Calculated properties

1. CsKSnF$_{6}$ (P312): SevenNet-l3i5 (machine-learned potential) bulk modulus B$_{0}$ 16 GPa
2. wurtzite InN (P6$_{3}$mc): PET-OMat-S+D3(BJ) (machine-learned potential) bulk modulus B$_{0}$ 129 GPa [experiment: bulk modulus = 125.5 GPa (powder, x-ray diffraction in a diamond-anvil cell)]
3. WRh$_{3}$ (Pm$\bar{3}$m): HSEsol bulk modulus B$_{0}$ 349 GPa
4. Hf$_{2}$ZrGe$_{2}$ (P4/mbm), in the unit cell of Hf$_{2}$VGe$_{2}$: r2SCAN bulk modulus B$_{0}$ 205 GPa